Calculated properties

We ran PBE+U on RbK2FeF5 (P4/mbm) and found that its volume per atom is 19.0 Å3/atom.
We ran AM05 on TiCo6Ge4Si2 (P-6m2) and found that its volume per atom is 12.1 Å3/atom.
When Al4P2BiSb (Pmm2, #25) (ε_[010] = -2.4%, uniaxial) is calculated with DFT-PBEsol, the volume per atom is 24.7 Å3/atom.
When dolomite-type BaB2TiO6 (ε_[0001] = +1%, uniaxial) is calculated with r²SCAN0, the calculated minimum direct band gap is 5.429 eV.
We ran SevenNet-0 (machine-learned potential) on ZrGeSi2O8 (C2, #5) (remark: without LO-TO splitting) and found that its top zone-centre optical mode is 1069 cm-1.
When LuAl3O6 (R3, #146) ((11-20) in-plane biaxial strain of +1.5%) is calculated with PBE+D3, the calculated minimum direct band gap is 4.809 eV.
When a sheet of BiSbTe3 is calculated with PBEsol+D3, the E_vac − E_CBM is 4.31 eV.
When PtFe (I41/amd, #141) is calculated with DFT-PBEsol, the crystal density is 15.49 g/cm³, the mean distance to the closest neighbouring atom is 2.646 angstrom, the a-axis lattice constant is 3.742 angstrom, the c lattice constant is 7.680 angstrom and the ⟨d⟩ from the Pt site to its 12 NNs is 2.669 angstrom. Measurements on PtFe (P4/mmm) find a density of 15.5 g/cm³ (equiatomic permanent-magnet alloy).
When ordered WS0.75Se1.25 (P3m1, #156) is calculated with GFN1-xTB (tight binding), the volume per atom is 18.0 Å3/atom.
When ordered Hf0.5Ti0.5O2 (Pc, #7) is calculated with GW (G₀W₀@PBEsol), the calculated VBM–CBM gap is 4.65 eV. When Hf0.5Ti0.5O2 (orthorhombic, Pbcn) is measured, the optical gap is 3.42 eV (film, annealed, indirect allowed transition, XPS Hf:Ti 0.38:0.62, optical absorption).
When Sn2GeSeTe2 (P21/m, #11) is calculated with DFT-PBE, the volume per atom is 29.5 Å3/atom.
We ran GFN1-xTB (tight binding) on Ga5AlAs6 (Cm, #8) (ε_[001] = -0.8%, uniaxial) and found that its strain energy is 0.322 meV per atom and its uniaxial stress (tension positive) is -0.580 GPa.
We ran LAK on MgO (P42/mnm, #136) (ε_[001] = -1%, uniaxial) and found that its volume per atom is 12.4 Å3/atom. When unstrained MgO (Fm-3m) is measured, the volume is 9.34 Å³/atom (diffraction).
We ran PW91 on WNiSi4 (R-3m) (at 2.5 GPa) (remark: doubtful) and found that its electronic density of states near the Fermi level (within about 0.2 eV) is 0.201 states/eV per atom.
We ran rev-vdW-DF2 on PtTe (R-3m, #166) and found that its volume per atom is 23.2 Å3/atom. As measured, it has a volume of 22.65 Å³/atom (diffraction).
We ran PET-OMat-S (machine-learned potential) on Ag3In (P-3m1, #164) ((0001) in-plane biaxial strain of +1.2%) (remark: without LO-TO splitting) and found that its top zone-centre optical mode is 153 cm-1.